- Heusler MnNi2Sb in Fm-3m: LDA V/N 12.8 Å³ per atom [measured: volume = 13.50 Å³/atom (diffraction)]
- TiPbO3 in No. 160, under uniaxial strain of +2% in the [0001] direction: PBEsol0 computed band gap Eg 4.09 eV
- Nb2VN3 in Immm, at 3 GPa: r2SCAN magnetic moment 0.28 Bohr magnetons per atom
- B6N5P in P-6m2: rev-vdW-DF2 hole conductivity effective mass (directional harmonic mean) 0.089 m₀
- NbVCN in No. 156, +3% biaxial strain parallel to (0001): PBEsol DOS near EF (about ±0.2 eV) 0.609 states/eV per atom, average vF 3.461 10⁵ m/s, E_strain 34.24 meV per atom, average in-plane stress (tensile positive) 17.95 GPa
- AlB5N6 in No. 155, +2% equibiaxial strain in (0001), other strain components zero: PBE+D3(BJ) electron effective mass 1.02 m₀
- ordered Hf0.5Zr0.5O2 in No. 115: WC computed band gap Eg 4.14 eV
- ordered AlP0.8As0.2 in No. 44: PBEsol hole conductivity effective mass (directional harmonic mean) 0.438 m₀
- TiTaN2 in No. 25: MACE-MPA-0 (machine-learned potential) V/N 10.3 Å³ per atom
- ordered MoSe1.75Te0.25 in No. 8, uniaxial strain ∥ [001]: +2%, transverse dimensions constant: rev-vdW-DF2 (remark: doubtful) electron effective mass 0.62 m₀
- ordered InAs0.5Sb0.5 in No. 115, same cell size and shape as In2PSb: PET-OMAD-S (machine-learned potential) incompressibility 61 GPa
- SnHfS2Se2, atomically thin sheet, in-plane εxx = εyy = +3%: r2SCAN (remark: doubtful) EA 6.13 eV
- SnCoCu2Se4 in No. 121: PBEsol lattice constant a 5.632 Å, c lattice constant 11.03 Å, calculated density 5.889 g/cm^3, ⟨dNN⟩ 2.375 Å, d_min(Sn–first shell) 2.630 Å, longest Sn–X distance (X = first-shell neighbor) 2.630 Å [measured: a = 5.667 Å (tetragonal), density = 5.66 g/cm³ (tetragonal, X-ray density)]
- ZnBe3Se4 in No. 215: PBE electron effective mass 0.44 m₀
- In3Ga2Sb2As3 in R3m: SevenNet-0 (machine-learned potential) elastic stiffness coefficient c44 15.97 GPa
- CoCuAl2 in Fm-3m: r2SCAN incompressibility 165 GPa